Computed values

Q: What does PBEsol on HSE06 bands+SOC give for TiSiC2 (R3m) (-0.5% strain applied along the [0001] axis)?
A: The direction-averaged hole drift mobility at room temperature is 56.50 cm² V⁻¹ s⁻¹, the longitudinal hole mobility μh (along the stress, T = 300 K) is 91.35 cm² V⁻¹ s⁻¹ and the μp (⊥ stress, avg., 300 K) is 39.08 cm² V⁻¹ s⁻¹.

Task: estimate the PBEsol on HSE06 bands+SOC result for Ge2Si (I-4m2) (under +4.5% shear between [001] and [110]).
Answer: direction-averaged hole drift mobility at room temperature 4248 cm² V⁻¹ s⁻¹

Q: What does PBEsol on HSE06 bands+SOC give for SnSi2 (I-4m2) (biaxial ε∥ = +1%, (001) plane)?
A: The direction-averaged hole drift mobility at room temperature is 1859 cm² V⁻¹ s⁻¹ and the μp (∥ strained plane, avg., 300 K) is 1926 cm² V⁻¹ s⁻¹.

In the lab, unstrained GaP (F-43m) shows a hole mobility of 150 cm²/(V s) (300 K, handbook's upper value for pure samples).
Q: What does PBEsol on HSE06 bands+SOC give for wurtzite GaP (P63mc) (-0.8% uniaxial strain along [11-20])?
A: The direction-averaged hole drift mobility at room temperature is 339.9 cm² V⁻¹ s⁻¹, the longitudinal hole mobility μh (along the stress, T = 300 K) is 636.0 cm² V⁻¹ s⁻¹ and the μp (⊥ stress, avg., 300 K) is 191.8 cm² V⁻¹ s⁻¹.

Task: estimate the PBEsol on HSE06 bands+SOC result for Ti2Pt2GeSi (P-4m2) (biaxial ε∥ = -1.2%, (001) plane).
Answer: direction-averaged hole drift mobility at room temperature 98.76 cm² V⁻¹ s⁻¹, μp (∥ strained plane, avg., 300 K) 104.1 cm² V⁻¹ s⁻¹ and component of the hole mobility tensor normal to the strained plane at room temperature 88.02 cm² V⁻¹ s⁻¹

Task: estimate the PBEsol on HSE06 bands+SOC result for B4N3P (Pm).
Answer: direction-averaged hole drift mobility at room temperature 628.6 cm² V⁻¹ s⁻¹

Q: What does PBEsol on HSE06 bands+SOC give for niobium nitride (I4_1md)?
A: The direction-averaged hole drift mobility at room temperature is 4627 cm² V⁻¹ s⁻¹, the μh (⊥ c, 300 K) is 5610 cm² V⁻¹ s⁻¹, the hole mobility μh along [001] at room temperature is 2661 cm² V⁻¹ s⁻¹, the μp (∥ strained plane, avg., 300 K) is 5610 cm² V⁻¹ s⁻¹ and the component of the hole mobility tensor normal to the strained plane at room temperature is 2661 cm² V⁻¹ s⁻¹.

Q: What does PBEsol on HSE06 bands+SOC give for LiScPtSi (F-43m) (biaxial ε∥ = -2%, (001) plane)?
A: The direction-averaged hole drift mobility at room temperature is 176.7 cm² V⁻¹ s⁻¹, the μp (∥ strained plane, avg., 300 K) is 186.2 cm² V⁻¹ s⁻¹ and the component of the hole mobility tensor normal to the strained plane at room temperature is 157.5 cm² V⁻¹ s⁻¹.